{"compound": "trigonal Hf3S4Se2", "space_group": "P31m", "system": "2D sheet, 1 layer thick", "method": "r²SCAN+D3(BJ)+SOC", "remark": "doubtful: it includes the strain energy of another functional's geometry", "heat of formation [eV atom⁻¹]": -1.70}
{"compound": "hexagonal CaLaNi4Ge2", "space_group": "P-6m2", "method": "r²SCAN", "heat of formation [eV atom⁻¹]": -0.50}
{"compound": "monoclinic ZrTeSe", "space_group": "Cm", "method": "optB88-vdW", "remark": "doubtful: it includes the strain energy of another functional's geometry", "heat of formation [eV atom⁻¹]": -1.03}
{"compound": "trigonal CsNaHgF6", "space_group": "P312", "method": "GGA-PBEsol", "heat of formation [eV atom⁻¹]": -1.76}
{"compound": "rhombohedral Pt2PdGe4", "space_group": "R-3m", "method": "PET-MAD-S 1.6 (machine-learned potential)", "heat of formation [eV atom⁻¹]": -0.35}
{"compound": "rhombohedral ScZrN2", "space_group": "R-3m", "method": "WC", "remark": "doubtful: it includes the strain energy of another functional's geometry", "heat of formation [eV atom⁻¹]": -2.30}
{"compound": "Ni2TeSe3", "space_group": "C2/m", "method": "r²SCAN+D3(BJ)", "heat of formation [eV atom⁻¹]": -0.32}
{"compound": "monoclinic LuScTa2O8", "space_group": "P2", "method": "GGA-PBEsol", "heat of formation [eV atom⁻¹]": -3.29}
{"compound": "monoclinic PdFe6", "space_group": "C2/m", "method": "SevenNet-0 (machine-learned potential)", "heat of formation [eV atom⁻¹]": -0.05}
{"compound": "monoclinic La2YScO6", "space_group": "P2_1/c", "method": "GGA-PBEsol", "heat of formation [eV atom⁻¹]": -3.60}
{"compound": "ZrCo6Si6", "space_group": "P6/mmm", "method": "LAK", "remark": "doubtful: it includes the strain energy of another functional's geometry", "heat of formation [eV atom⁻¹]": -0.26}
{"compound": "tetragonal VZn8", "space_group": "I4/mmm", "method": "HSE", "heat of formation [eV atom⁻¹]": -0.01}
{"compound": "monoclinic CoCrP2", "space_group": "P2_1/m", "method": "HSE", "heat of formation [eV atom⁻¹]": -0.25}
{"compound": "Pb7S2Se2Te3", "space_group": "P-1", "method": "MACE-MPA-0 (machine-learned potential)", "heat of formation [eV atom⁻¹]": -0.49}
{"compound": "orthorhombic K2SiAs2", "space_group": "Ibam", "method": "vdW-DF3-opt1", "heat of formation [eV atom⁻¹]": -0.49}
{"compound": "triclinic Se2F", "space_group": "P1", "method": "r²SCAN+D3(BJ)", "heat of formation [eV atom⁻¹]": -0.66}
{"compound": "monoclinic Pd2Au7CuSn6", "space_group": "Pm", "method": "LDA", "remark": "doubtful: it includes the strain energy of another functional's geometry", "heat of formation [eV atom⁻¹]": -0.18}
{"compound": "triclinic Ca3Bi3As2PSe2S", "space_group": "P1", "method": "GGA-PBEsol", "heat of formation [eV atom⁻¹]": -0.91}
{"compound": "Ag4Sn", "space_group": "I4/m", "method": "r²SCAN", "heat of formation [eV atom⁻¹]": 0.02}
{"compound": "monoclinic ordered MgGeSb0.5As1.5", "space_group": "C2", "method": "HSE", "heat of formation [eV atom⁻¹]": -0.29}
{"compound": "tetragonal Fe5CoRh2", "space_group": "I4/mmm", "method": "HSE", "remark": "doubtful: it includes the strain energy of another functional's geometry", "heat of formation [eV atom⁻¹]": -0.40}
{"compound": "cubic MoSe2", "space_group": "Pa-3", "method": "HSE", "heat of formation [eV atom⁻¹]": -0.35, "experimental value": "MoSe2 (P63/mmc): formation enthalpy = -234.2 kJ/mol (powder, 298.15 K, fluorine-combustion calorimetry)"}
{"compound": "NbTi2Te5Se", "space_group": "Cm", "method": "r²SCAN+rVV10", "heat of formation [eV atom⁻¹]": -0.79}
{"compound": "Cs2SrMnBr6", "space_group": "P-3m1", "method": "r²SCAN+rVV10", "heat of formation [eV atom⁻¹]": -2.11}